How well do first-principles methods describe ω-Zr (P6/mmm)?

Lattice constant a: lab: 5.04 Å (synchrotron X-ray diffraction); 5.036 Å (ω (hexagonal), metastable after pressure release); 5.039 Å (ω) | calculated: DFT-LDA 4.92 Å; DFT (PBE) 5.042 Å; r2SCAN meta-GGA 5.038 Å; DFT (PBEsol) 4.969 Å
Lattice constant c: lab: 3.109 Å (ω, 298 K, metastable, retained after high pressure); 3.132 Å (synchrotron X-ray diffraction); 3.136 Å (ω) | calculated: DFT (PBE) 3.149 Å; r2SCAN meta-GGA 3.157 Å; DFT (PBEsol) 3.11 Å; DFT-LDA 3.085 Å
Young's modulus: lab: 118.3 GPa (ultrasonic velocities) | calculated: DFT-LDA 114.7 GPa; PET-OMat-S (machine-learned potential) 112.2 GPa; CHGNet 0.3.0 (machine-learned potential) 28.93 GPa; DFT (PBE) 116.2 GPa; DFT (PBEsol) 119 GPa; EAM (force field) 75.76 GPa; r2SCAN meta-GGA 129 GPa; r2SCAN+D4 127 GPa; MEAM (force field) 72.14 GPa; PET-MAD-S 1.6 (machine-learned potential) 120.3 GPa; PW91 117.5 GPa
Band gap: lab: 0 eV (ω, a metal, no gap) | calculated: AM05 0.00 eV; DFT (PBE) 0.00 eV; N12-SX 0.00 eV; DFT (PBEsol) 0.00 eV; rev-vdW-DF2 0.00 eV; GAM 0.00 eV; HSE03 0.00 eV; rSCAN 0.00 eV; rVV10 0.00 eV; DFT-LDA 0.00 eV; HSE06 hybrid DFT 0.00 eV; r2SCAN meta-GGA 0.00 eV; PBEsol+SOC 0.00 eV; PW91 0.00 eV
Transverse speed of sound: lab: 2.616 km/s (polycrystal, ultrasonic interferometry at about 7-11 GPa) | calculated: DFT-LDA 2.488 km/s; PW91 2.62 km/s; PET-MAD-S 1.6 (machine-learned potential) 2.693 km/s; CHGNet 0.3.0 (machine-learned potential) 1.235 km/s; MEAM (force field) 2.015 km/s; DFT (PBE) 2.615 km/s; r2SCAN meta-GGA 2.74 km/s; EAM (force field) 2.067 km/s; DFT (PBEsol) 2.584 km/s; PET-OMat-S (machine-learned potential) 2.565 km/s
Shear modulus: lab: 45.1 GPa (ultrasonic interferometry at 6.9-10.9 GPa) | calculated: CHGNet 0.3.0 (machine-learned potential) 9.98 GPa; EAM (force field) 27.6 GPa; DFT (PBEsol) 45.57 GPa; r2SCAN meta-GGA 50 GPa; PET-OMat-S (machine-learned potential) 43.01 GPa; PW91 45.12 GPa; r2SCAN+D4 50 GPa; MEAM (force field) 26.32 GPa; DFT-LDA 43.34 GPa; PET-MAD-S 1.6 (machine-learned potential) 47.28 GPa; DFT (PBE) 44.79 GPa
Bulk modulus: lab: 90 GPa (synchrotron X-ray diffraction) | calculated: CHGNet 0.3.0 (machine-learned potential) 96.22 GPa; PET-MAD-S 1.6 (machine-learned potential) 88.05 GPa; PW91 99.06 GPa; r2SCAN meta-GGA 97 GPa; PET-OMat-S (machine-learned potential) 95.67 GPa; DFT (PBEsol) 101.9 GPa; r2SCAN+D4 98 GPa; MEAM (force field) 92.83 GPa; EAM (force field) 99.04 GPa; DFT-LDA 107.8 GPa; DFT (PBE) 95.54 GPa
Density: lab: 6.59 g/cm³ (ω) | calculated: DFT-LDA 7.004 g/cm³; r2SCAN+D4 6.57 g/cm³; r2SCAN meta-GGA 6.547 g/cm³; DFT (PBE) 6.551 g/cm³; DFT (PBEsol) 6.815 g/cm³
Longitudinal speed of sound: lab: 4.996 km/s (polycrystal, ultrasonic interferometry at about 7-11 GPa) | calculated: DFT-LDA 4.863 km/s; DFT (PBE) 4.868 km/s; MEAM (force field) 4.443 km/s; PET-MAD-S 1.6 (machine-learned potential) 4.814 km/s; DFT (PBEsol) 4.883 km/s; r2SCAN meta-GGA 4.99 km/s; PET-OMat-S (machine-learned potential) 4.838 km/s; PW91 4.922 km/s; CHGNet 0.3.0 (machine-learned potential) 4.093 km/s; EAM (force field) 4.585 km/s
Poisson's ratio: lab: 0.311 (ultrasonic velocities) | calculated: DFT-LDA 0.323; EAM (force field) 0.372; PET-MAD-S 1.6 (machine-learned potential) 0.272; MEAM (force field) 0.37; CHGNet 0.3.0 (machine-learned potential) 0.45; DFT (PBE) 0.297; DFT (PBEsol) 0.306; PW91 0.302; r2SCAN meta-GGA 0.277; PET-OMat-S (machine-learned potential) 0.304